scheelite-type YVO4 [I41/a]; HSE06, with r2SCAN's spin-orbit correction; calculated band gap in the photodiode: 4.40 eV
ordered Mg0.2Zn0.8Te [I-4m2]; HSE06; calculated band gap: 2.4 eV
Al6IrO12 [R-3]; r²SCAN; calculated band gap: 0.6 eV
Zn2MnTa2O8 [C2/c]; r2SCAN+U; bulk modulus: 146 GPa
Y3Zr2N4 [C2/m]; r²SCAN; resistivity at 300 K of a square wire 8 nm wide in r2SCAN: 46.8 μΩ cm
BaTiO3 [Amm2], (010) slab; r²SCAN; surface energy: 1.1 J/m²
AgCuInGaTe4 [I-4]; HSE06; calculated least direct gap: 1.05 eV
B1 CaO, gap: G0W0, wavelength: 589, thickness: 500; r2SCAN with independent particles and G0W0's gap, at long wavelengths; long-wave refractive index by independent particles: 1.76; long-wave birefringence by independent particles: 0.000 [experiment: refractive index = 1.837 (cubic, 293 K)]
Al7BN8 [Cm]; r²SCAN; volume: 10 Å³ per atom
BiCu3Co4O12 [Im-3]; HSE06; highest vibration at Γ, without the longitudinal shift, in HSE06: 700 cm⁻¹; strength of the strongest infrared line in HSE06: 5056 km/mol per formula unit; strength per volume of all the infrared lines in HSE06: 57.49 km/mol per Å³; share of the strongest infrared line in the strength of all, in HSE06: 49 %; frequency of the strongest infrared line in HSE06: 619 cm⁻¹
Ba2Sr5B4S13 [C2/c]; HSE06; calculated least direct gap: 3.55 eV; density: 3.38 g/cm³; energy above competing phases: 9 meV/atom
YSc2 [R-3m]; r²SCAN; shear modulus: 31 GPa; Young's modulus: 77 GPa
Sc6IrO12 [R-3], (0001) slab; r²SCAN; ionization potential: 6.3 eV
MnIrBr6 [C2]; HSE06; calculated band gap: 0.1 eV
IrF4 [Fdd2]; HSE06; calculated least direct gap: 1.92 eV
GaTaO4 [P2/c], temperature: 300; Boltzmann equation in PET-MAD, on a structure that the potential relaxed and DFT didn't; share of the lattice thermal conductivity that is tunnelling between modes at 300 K by the Boltzmann equation in a learned potential: 4.65 %; share of the heat-carrying phonons' scattering that is by four-phonon collisions at 300 K by the Boltzmann equation in a learned potential: 3.7 %; free path beyond which half of the heat is carried at 300 K by the Boltzmann equation in a learned potential: 32.3 nm; lattice thermal conductivity along a at 300 K by the Boltzmann equation in a learned potential: 10.11 W/(m K); lattice thermal conductivity along b at 300 K by the Boltzmann equation in a learned potential: 7.20 W/(m K); lattice thermal conductivity along c at 300 K by the Boltzmann equation in a learned potential: 12.44 W/(m K)
Ba2Sr2As2O [I4/mmm]; r2SCAN+rVV10; density: 4.98 g/cm³; energy above competing phases: -62 meV/atom; cohesive energy: 4.38 eV/atom
B20 RuGe; HSE06; calculated least direct gap: 0.70 eV; calculated band gap with spin-orbit coupling: 0.52 eV [experiment: band gap = 0.15 eV (B20 cubic, ceramic, electrical resistivity)]
ordered In0.5Al0.5N [Pmc21]; DD-r2SCANH with spin-orbit coupling; excess of the least direct gap over the band gap by DD-r2SCANH: 0.00 eV
Rb4HfO4 [P21/c]; r²SCAN; energy of formation: -2.2 eV per atom
In6Se7 [P21/m]; r2SCAN+rVV10; density: 6.16 g/cm³; energy above competing phases: 16 meV/atom; cohesive energy: 3.32 eV/atom; states at Fermi level: 0.00 per eV per atom
As2SO6 [P21212], (001) slab; r2SCAN+rVV10; surface energy: 0.2 J/m²
chalcopyrite AgAlS2; Boltzmann equation in r2SCAN+rVV10; share of the lattice thermal conductivity that is tunnelling between modes at 300 K by the Boltzmann equation in r2SCAN: 16.24 %; ratio of the best direction's lattice thermal conductivity to the worst's at 300 K by the Boltzmann equation in r2SCAN: 1.11; lattice thermal conductivity in its worst direction at 300 K by the Boltzmann equation in r2SCAN: 0.98 W/(m K); mean width of the phonons, as a share of their frequency, at 300 K by the Boltzmann equation in r2SCAN: 4.19 %; mean lattice thermal conductivity at 300 K by the Boltzmann equation in r2SCAN: 1.05 W/(m K); mean lattice thermal conductivity in r2SCAN with dispersion forces at 300 K in grains of 20 nm: 0.776 W/(m K)
ScZr7 [Immm]; r²SCAN; net moment: 0.0 μB per atom